First-principles data

Task: estimate the r2SCAN result for the (010) ordered GeS0.5Te0.5 surface [Cm, monoclinic] (4.0 Å film).
Answer: computed smallest direct gap 1.479 eV

Task: estimate the SCAN result for the (010) orthorhombic AgInS2 surface (12.3 Å film).
Answer: computed smallest direct gap 1.398 eV
Experimentally, bulk AgInS2 (Pna21) has a band gap of 1.98 eV (300 K, polarized electroreflectance).

Q: What does PBE+D3(BJ) give for Sb2SeTe2 [R3m, rhombohedral]?
A: The computed smallest direct gap is 0.184 eV.
Measurements on Sb2SeTe2 (alloy, R-3m) find a band gap of 0.42 eV (98 K, FTIR).

Task: estimate the HSE06@PBE result for the (10-10) surface of wurtzite MgTe [P63mc] (11.9 Å film).
Answer: computed smallest direct gap 3.293 eV
Measurements on bulk MgTe (β, wurtzite, P63mc) find a band gap of 3.49 eV (direct).